compound	space group	system	theory	remark	result	experiment
monoclinic MoP2	C2/m	-	DFT-PBE	-	D(E) averaged from about 0.2 eV below to about 0.2 eV above EF 0.219 states/eV per atom	-
ThOSe	P4/nmm	(100) surface, 8.0 Å film	DFT (LDA)	doubtful: it includes the strain energy of another functional's geometry	surface energy per unit area 1.22 J/m2	-
orthorhombic ordered TiW0.5Mo0.5Si2	Pmm2	-	DFT-PBEsol	-	D(E) averaged from about 0.4 eV below to about 0.4 eV above EF 0.449 states/eV per atom	-
rhombohedral Cd2NF	R-3m	(11-20) facet, 5.2 Å film	DFT-PBEsol	-	mean NN distance 2.251 Å; vertical distance between the film's topmost and bottommost nuclei 3.348 Å; min. internuclear distance 2.165 Å	-
hexagonal ZrSiC2	P6_3mc	(11-20) facet, 8.4 Å film	DFT-PBEsol	-	ionization potential (IP) 3.38 eV	-
hexagonal Sr3CrN3	P6_3/m	(0001) facet, 10.4 Å film	DFT (r2SCAN)	-	surface energy per unit area 0.73 J/m2	-
tetragonal In2AlAs3	I-4m2	neutral As-site vacancy (VAs) (next to 2 Al and 2 In), 30-atom cell, from the pure elements	DFT-PBE	-	defect formation energy 2.96 eV	-
orthorhombic ordered W0.75Mo0.25S2	Pmm2	substitutional P on the S site (PS) (site 2 of 4), 12.5% P	r²SCAN+D3(BJ)	-	unit cell dimension a 3.188 Å; b-axis lattice constant 12.16 Å; c-axis lattice parameter 5.510 Å; doped-site bond distance d_avg, averaged over the 3 nearest neighbours 2.408 Å; per-atom volume change ΔV/V0 -0.835 %	-
orthorhombic TiMo	Cmmm	(010) facet, 9.3 Å film	r²SCAN+SOC	-	WF 4.71 eV	-
trigonal TaMoS2Se2	P3m1	substitutional Cl on the S site (ClS) (next to 3 Ta), 1 in 8	PBE+D3(BJ)	-	substitution energy E_sub -0.46 eV	-
orthorhombic BiInO3	Pnma	(100) facet, 12.2 Å film	DFT-PBE	-	computed minimum direct band gap 1.957 eV	-
B1 CdO	-	-	DFT-PBEsol	-	D(E) averaged from about 0.2 eV below to about 0.2 eV above EF 0.229 states/eV per atom; average Fermi velocity 2.354 10⁵ m/s	-
monoclinic Al5BO	C2	-	DFT-PBEsol	-	formation energy -0.35 eV per atom	-
orthorhombic ordered PtGe0.5Si0.5	Pmma	(100) facet, 5.0 Å film	DFT-PBE	-	mean NN distance 2.457 Å; vertical distance between the film's topmost and bottommost nuclei 2.601 Å; min. internuclear distance 2.438 Å	-
PtSSe	-	two-dimensional crystal	DFT-PBEsol	doubtful	electron affinity (EA) 4.79 eV	-
LaYTa2O8	C2	-	DFT (r2SCAN)	doubtful: it includes the strain energy of another functional's geometry	formation energy -3.55 eV per atom	-
Pb2ZrTiO6	P4mm	-	DFT-PBEsol	-	VRH shear modulus G 45.29 GPa; E_VRH 119.9 GPa; elastic modulus C11 247.3 GPa; elastic modulus C12 81.19 GPa; elastic modulus C13 83.57 GPa; elastic modulus C33 111.6 GPa	PbZr0.5Ti0.5O3 (alloy): shear modulus = 30 GPa (ceramic, sample possibly porous)
trigonal ordered In0.5Al0.5N	P3m1	neutral Al-site vacancy (VAl), under +1.6% of biaxial strain in the (0001) plane (on the ordered crystal's own axes), 36-atom cell	DFT-PBEsol	-	average displacement of first-nearest-neighbor atoms away from the defect site 0.412 Å; maximum atomic displacement in the host lattice 0.448 Å	-
SnCuO2	P4mm	Cd substituting for Cu, 1 in 8	PBE+rVV10L	doubtful	D(E) averaged from about 0.4 eV below to about 0.4 eV above EF 0.351 states/eV per atom	-
W4S7Te	Cm	sheet, 1 layer	PBE+D3(BJ)	doubtful	ionization potential (IP) 5.69 eV	-
trigonal ordered Hg0.5Zn0.5S	P3m1	(11-20) facet, 7.9 Å film	PET-MAD-S 1.6 (machine-learned potential)	-	surface energy per unit area 0.26 J/m2	-
HfZr	R-3m	(10-10) surface, 6.3 Å film	DFT-PBE	-	D(E) averaged from about 0.2 eV below to about 0.2 eV above EF 1.274 states/eV per atom	-
IrRu3	Imm2	-	DFT-PBEsol	-	average bond length from Ir to its 12 closest atoms 2.673 Å	-
cubic Au	Fm-3m	-	DFT-PBEsol	-	unit cell dimension a 4.104 Å	a = 4.07 Å (face-centered cubic, 293 K, printed as angstrom, possibly old kX scale)
trigonal ScInSe3	P3m1	two-dimensional crystal, 2 layers	PET-MAD-S 1.6+D3(BJ) (machine-learned potential)	-	energy of cleavage 0.44 J/m2	-
GeSi11	P3m1	In substituting for Ge, 1 in 4	DFT-PBEsol	-	unit cell dimension a 3.849 Å; c-axis lattice parameter 19.17 Å; doped-site bond distance d_avg, averaged over the 4 nearest neighbours 2.511 Å; per-atom volume change ΔV/V0 0.817 %	-
monoclinic Sn4GeSi4C3	Cm	-	DFT-PBE	doubtful: the cell and its end members may not have kept one structure	mixing enthalpy with respect to Cm Ge5Si4C3 and Cm Sn5Si4C3 -14.80 meV per atom	-
AlN	-	(001)-oriented film, about 10 Å thick, with B for the outermost Al	DFT-PBEsol	-	WF 7.12 eV	-
rhombohedral NiO	R-3m	substitutional Bi on the Ni site (BiNi), under -3% of biaxial strain in the (0001) plane, 1 in 14	LAK	doubtful: the moment doesn't fit the electron count, so bands are partly filled on this k-mesh	computed max. energy gap near EF 1.895 eV; computed occupied-unoccupied gap 0.000 eV	undoped NiO (R-3m): band gap = 4.0 eV (powder, O K-edge x-ray emission and absorption)
tetragonal WGeSi	I4mm	(110) facet, 9.3 Å film	DFT-PBE	-	surface energy per unit area 1.93 J/m2	-
monoclinic Pt2Te3	C2/m	neutral Pt self-interstitial (Pt_{i}), 30-atom cell, Pt-rich	PBE+D3(BJ)	-	defect formation energy 0.91 eV	-
zircon-type LuPO4	I4_1/amd	substitutional Ti on the Lu site (TiLu), 1 in 6	DFT-PBEsol	-	substitution energy E_sub 3.52 eV	-